* Cu0.35Ag0.65InTe2 (space group I-42d), statistically disordered mixed crystal: r²SCAN+rVV10 average volume per atom 32.1 Å³/atom
* NaTaOCl4 (space group C2): r²SCAN+rVV10 average volume per atom 22.2 Å³/atom
* V0.875Sn0.125O2 (space group Pmma), random alloy: r²SCAN+U (remark: The cell didn't keep the structure that is given, since the atoms of one kind of site moved 0.20 Å together, so its values are those of a distorted form) average volume per atom 10.2 Å³/atom
* Nb1.5Bi0.5O5 (space group C2/c), random alloy: DFT (r2SCAN) average volume per atom 12.4 Å³/atom
* ScV0.25P0.75O4 (space group I41/amd), statistically disordered mixed crystal: DFT (r2SCAN) average volume per atom 10.8 Å³/atom
* Hf3.75Sc1.25Ga3 (space group P63/mcm), random alloy: DFT (r2SCAN) average volume per atom 19.8 Å³/atom
* La2GaN3 (space group C2/c): DFT (r2SCAN) average volume per atom 15.6 Å³/atom
* IrSiSe (space group P21/c): DFT (r2SCAN) average volume per atom 17.4 Å³/atom
* TiTaC2 (space group R-3m): DFT (r2SCAN) average volume per atom 10.7 Å³/atom
* V0.5Nb0.5B2 (space group P6/mmm), statistically disordered mixed crystal: DFT (r2SCAN) average volume per atom 8.6 Å³/atom
* Ta0.222Mo0.778Si2 (space group P6222), statistically disordered mixed crystal: DFT (r2SCAN) (remark: Its Ta was calculated without spin, though such an ion may have a moment. In our three tests the state with spin was the lower, so these values may be a wrong state's) average volume per atom 13.5 Å³/atom
* Cu2ZnSi0.75Ge0.25Te4 (space group I-42m), random alloy: r²SCAN+rVV10 average volume per atom 26.3 Å³/atom
* Al1.25Co0.75O3 (space group R-3c), statistically disordered mixed crystal: DFT (r2SCAN) average volume per atom 8.5 Å³/atom
* YFeGe2 (space group P21/m): DFT (r2SCAN) average volume per atom 18.3 Å³/atom
* AlNb0.65Ta0.35O4 (space group C2/m), statistically disordered mixed crystal: DFT (r2SCAN) average volume per atom 11.8 Å³/atom
* Y4TaN5 (space group I4): DFT (r2SCAN) average volume per atom 13.7 Å³/atom
* Pr3CBr5 (space group P-1): r²SCAN+rVV10 average volume per atom 30.9 Å³/atom
* Ca0.25Sr0.75SiO3 (space group P-1), statistically disordered mixed crystal: DFT (r2SCAN) average volume per atom 13.8 Å³/atom
* Mg0.938Ag0.062Te (space group P63mc), statistically disordered mixed crystal: r²SCAN+rVV10 average volume per atom 33.3 Å³/atom
* Ga0.933Mo0.067As (space group F-43m), random alloy: DFT (r2SCAN) average volume per atom 22.9 Å³/atom
* Cu2BeSiS4 (space group I-42m): DFT (r2SCAN) average volume per atom 16.6 Å³/atom
* HfZrO4 (space group Cmmm): DFT (r2SCAN) average volume per atom 12.7 Å³/atom
* GeAsSe (space group Pnna): r²SCAN+rVV10 average volume per atom 25.7 Å³/atom [expt.: volume 24.94 Å³/atom (diffraction)]
* Mg6VO8 (space group Fm-3m): r²SCAN+U average volume per atom 9.9 Å³/atom
* In2Se3 (space group P-3m1): r²SCAN+rVV10 average volume per atom 25.9 Å³/atom [expt.: In2Se3 (R-3m): volume 27.85 Å³/atom (diffraction)]
* CrNbSe5 (space group P21/m): r²SCAN+rVV10 average volume per atom 21.6 Å³/atom
* zinc-blende ZnSe (space group F-43m): DFT (r2SCAN) average volume per atom 22.7 Å³/atom [expt.: volume 22.76 Å³/atom (diffraction)]
* Ti2Co6B (space group Fm-3m): DFT (r2SCAN) average volume per atom 10.8 Å³/atom
* ZnInGaO4 (space group R3m): DFT (r2SCAN) average volume per atom 11.6 Å³/atom
* lacunar spinel GaTa4Se8: DFT (r2SCAN) average volume per atom 21.9 Å³/atom [expt.: volume 21.37 Å³/atom (293 K, diffraction)]
* In0.631Ga0.369P (space group F-43m), statistically disordered mixed crystal: r²SCAN+rVV10 average volume per atom 23.4 Å³/atom
* BiMnVO5 (space group P-1): r²SCAN+U average volume per atom 14.1 Å³/atom